First-principles data

r2SCAN predicts that Na2SO4 [I-42m] has an atomic volume of 15.9 Å³/atom. In the lab, Na2SO4 (Cmcm) shows a volume of 12.57 Å³/atom (diffraction).